Simulation summary

HISS predicts that CsPrCdSe3 (Cmcm) (-3% biaxial strain in the (001) plane) has a magnetic moment of 0.33 μ_B/atom.
TASK predicts that monoclinic MnRuIr4 (P2/m) has a magnetic moment of 0.44 μ_B/atom.
DFT (LDA) predicts that trigonal CsYMnCl6 (P-31m) has a magnetic moment of 0.56 μ_B/atom.
DFT-PBEsol gives orthorhombic Nb3VO8 (Pmmm) (ε = -2.4% along [100], all other strain components zero) a magnetic moment of 0.17 μ_B/atom.
DFT-HSE06 gives rhombohedral Li3CuF6 (R3) (keeping the Li3AgF6 lattice) (remark: doubtful: the cells may be in different spin or electronic states, so their differences needn't come from the stated change) a magnetic moment of 0.20 μ_B/atom.
DFT-HSE06 predicts that tetragonal FePt2Rh (I-4m2) has a magnetic moment of 1.32 μ_B/atom.
PBE+U gives monoclinic V2In3O9 (P2_1) a magnetic moment of 0.07 μ_B/atom.
DFT-PBEsol gives cubic double perovskite Ba2FeMoO6 (ε_biax = -2.4% in the (110) plane) a magnetic moment of 0.40 μ_B/atom. In the lab, unstrained Ba2FeMoO6 (Fm-3m) shows a saturation moment per atom of 0.372 μB (polycrystal, 10 K, SQUID magnetometry).
HSE06+D3(BJ) gives V2TiReS8 (Pmm2) a magnetic moment of 0.09 μ_B/atom.
WC predicts that orthorhombic NiPt (Amm2) (uniaxial strain ε = +0.5% along [001]) has a magnetic moment of 0.54 μ_B/atom. Measurements on unstrained NiPt (disordered, Fm-3m) find a saturation moment per atom of 0.25 μB (disordered, vibrating sample magnetometer).
SCAN+rVV10 gives SrMnSb2 (P4/nmm) (+0.75% biaxial strain in the (001) plane) a magnetic moment of 0.00 μ_B/atom.
DFT-PBEsol gives cubic AgCr4MnSe8 (F-43m) (ε_biax = -0.8% in the (001) plane) a magnetic moment of 1.14 μ_B/atom.